First-principles data

formula, symmetry, case, method, remark, calculated E_gap [eV], experiment
WZ indium phosphide, -, -, SCAN+rVV10, -, 1.09, "InP (P63mc): band gap = 1.42 eV (nanostructure, 300 K, photoluminescence)"
SiGe, "I2₁2₁2₁, orthorhombic", -, HSE06 hybrid DFT, -, 0.97, "Si0.5Ge0.5 (alloy, amorphous): optical gap = 1.43 eV (film, hydrogenated a-Si,Ge:H, about 50 at.% Ge, magnetron sputtered, Tauc plot)"
SrNi₂As₂, "I4/mmm, tetragonal", +1.5% biaxial strain in the (100) plane, HSE06 hybrid DFT, -, 0.00, "unstrained SrNi2As2 (I4/mmm): band gap = 0 eV (a metal, no gap)"
MnGa, P213, at 15 GPa, DFT-LDA, -, 0.00, -
InGa₂P₂As, "I4̄m2, tetragonal", +3.6% biaxial strain in the (001) plane, SCAN0, -, 1.79, -
Ba₂SiS₂Se₂, "P2₁/m, monoclinic", -, DFT-LDA, -, 2.59, -
cubic boron arsenide, -, at 12 GPa, DFT-LDA, -, 1.16, BAs (F-43m) at ambient pressure: band gap = 1.8 eV (approximate value)
Li₂MgZrSe₄, "P2/m, monoclinic", -, HSE06 hybrid DFT, -, 1.30, -
SrCdCu₄O₆, "Pmm2, orthorhombic", -, HSE06 hybrid DFT, -, 0.00, -
YAgSe₂, "C2/m, monoclinic", +1% biaxial strain in the (010) plane, GGA-PBEsol, -, 1.51, -
RbNa₂As, "R3̄m, rhombohedral", -, CAM-B3LYP, -, 2.80, -
β-germanium nitride, -, +1.2% shear strain between [1-100] and [11-20], HSE06 hybrid DFT, -, 3.76, -
Bi2WO6, Aea2, -1.5% uniaxial strain along [010], evGW0@r²SCAN, -, 3.69, -
Cs₂NaInBr₅Cl, "I4mm, tetragonal", -, HSE06 hybrid DFT, -, 3.23, -
LaTiPt₂Al, "I4̄m2, tetragonal", on the lattice of SrTiPt2Al, HSE06 hybrid DFT, -, 0.00, -
GaB₄P₅, "R3m, rhombohedral", -, GGA-PBEsol, -, 0.00, -
SrMgAu₂Ge₂, "P3̄m1, trigonal", -, MS0, -, 0.00, -
ScAl3N4, Amm2, at 2 GPa, DD-PBE0, -, 4.33, -
CdPbSSe, P3m1, on the lattice of CdHgSSe, r²SCAN+rVV10, -, 0.61, -
SrAl2Te4, I422, -, HSE06 hybrid DFT, -, 2.21, -
Pb₄SSe₂Te, "Cmmm, orthorhombic", -, HISS, -, 0.77, -
CsNO2, C2, -, HSE06 hybrid DFT, -, 4.51, -
AuAgF₆, "R3̄, rhombohedral", -, HSE06 hybrid DFT, -, 2.38, -
FeC2N2S2, C2/m, "+1.5% uniaxial strain along [100], other dimensions held", HISS, not the ground state, 3.65, "unstrained FeC2N2S2 (C2/m): band gap = 3.2 eV (powder, diffuse reflectance)"